ZrGeO4 in P21/m, at 6 GPa by DFT (PBE) → calculated band-gap energy 3.7 eV
orthorhombic Pb₂Cs₂Br₃I₃ in Cmmm, orthorhombic, under biaxial strain of -0.75% in the (010) plane by SevenNet-0 (machine-learned potential) → atomic volume 47 Å^3/atom
hexagonal close-packed Ca, starting from the Cmcm structure by DFT (PBEsol) → mass per unit volume 1.632 g/cm3, mean NN distance 3.846 angstrom, unit cell dimension a 3.846 angstrom, unit cell dimension c 6.367 angstrom, shortest distance between calcium and a neighbouring atom 3.846 angstrom [lab value: a = 3.97, c = 6.5 Å (β, hcp (A3)); Ca (α fcc, Fm-3m): density = 1550 kg/m³ (298 K)]
Ca2TiZrO6 in P4/mmm by DFT (PBE) → calculated E_g^dir 2.505 eV
orthorhombic Al₅Nb₃ in Pmmm, orthorhombic by DFT (PBE) → mean density of states in a window of roughly ±0.2 eV centred on E_F 0.515 states/eV per atom
tetragonal TiZrS₄ in P4̄m2, tetragonal, external pressure of 16 GPa by HSE06+D3(BJ) → calculated band-gap energy 0.5 eV
trigonal Cd₃ZnHg₂SSe₅ in P3m1, trigonal by RPBE → formation energy per atom -0.5 eV atom⁻¹
orthorhombic GeSi₅ in Imm2, orthorhombic, external pressure of 4 GPa by HSE06@PBE → calculated band-gap energy 1.0 eV
triclinic Ga₄Al₂P₃As₃ in P1, triclinic by r2SCAN+D3(BJ)-ATM → harmonic mean of the directional hole effective masses 0.228 m_e
HfZrTi4N6 in C2/m, +2.4% uniaxial strain along [001] by DFT (r2SCAN) → mean density of states in a window of roughly ±0.4 eV centred on E_F 0.379 states/eV per atom, energy relative to the unstrained structure 7.356 meV per atom, applied uniaxial stress (σ > 0 for tension) 9.463 GPa
rhombohedral Ga₄Br₇ in R3̄m, rhombohedral by DFT (PBEsol) → m_e* 0.47 m_e
monoclinic Ni₃Pd₄Co₃ in Cm, monoclinic, under uniaxial strain of -2.4% in the [100] direction, other dimensions fixed by DFT (PBEsol) → mean NN distance 2.463 angstrom, minimum first-shell distance around Ni 2.388 angstrom, maximum first-shell Ni–neighbour separation r_max 2.748 angstrom
rock salt SnSe in Fm3̄m, cubic by DFT (r2SCAN) → atomic volume 27 Å^3/atom [lab value: volume = 27.27 Å³/atom (diffraction)]
monoclinic Sn₂Ge₅Se₇ in C2/m, monoclinic, under uniaxial strain of -3% in the [001] direction, other dimensions fixed by DFT (PBEsol) → calculated band-gap energy 0.0 eV
B2SbAs in P-4m2 by PBE+D3(BJ) → calculated band-gap energy 0.9 eV
orthorhombic Sn₂FeMnCo in Pbcm, orthorhombic by DFT (PBE) → formation energy per atom 0.2 eV atom⁻¹
orthorhombic Sn₃GeSi₂ in Imm2, orthorhombic by DFT (r2SCAN) → calculated band-gap energy 0.0 eV
VHf₂Se₆, sheet, ε_biax = +2.4% in plane by WC → mean density of states in a window of roughly ±0.2 eV centred on E_F 0.546 states/eV per atom, electron spin polarization in an energy window around E_F 86.36 %, highest spin moment of any atom 1.181 μ_B
rhombohedral HgCdAsF in R3m, rhombohedral by DFT (PBEsol) → calculated band-gap energy 0.0 eV
trigonal GeSi₂C₂Sn in P3m1, trigonal, +1.6% strain applied along the [112̄0] axis by DFT (r2SCAN) → mean density of states in a window of roughly ±0.4 eV centred on E_F 0.090 states/eV per atom, energy relative to the unstrained structure 2.050 meV per atom, applied uniaxial stress (σ > 0 for tension) 2.745 GPa
Hf2NbO6 in P-3m1 by DFT (PBE) → calculated band-gap energy 0.0 eV
Hf3TiS8, sheet, -1% biaxial strain in its plane by DFT (r2SCAN) → ionization potential (IP) 6.5 eV
rhombohedral Al₂PAs in R3m, rhombohedral by PET-MAD-S 1.6 (machine-learned potential) → G_Hill 43.36 GPa, polycrystalline Young's modulus (Hill) 108.5 GPa, single-crystal elastic constant C11 138.9 GPa, single-crystal elastic constant C12 44.15 GPa, single-crystal elastic constant C13 35.13 GPa, single-crystal elastic constant C33 149.1 GPa
W4SeS7 in R3m, +1% biaxial strain in the (0001) plane by DFT (LDA) → atomic volume 18 Å^3/atom